With r²SCAN, we obtain for tetragonal Cu₃PS₄ in I-42m a mean atomic volume of 17.2 A^3/atom. In experiments on Cu3PS4 (Pmn21), the volume is 17.52 Å³/atom (diffraction). With r2SCAN+rVV10, we obtain for Tl2S in R-3m a mean atomic volume of 30.0 A^3/atom. In experiments on Tl2S (R3), the volume is 28.91 Å³/atom (diffraction).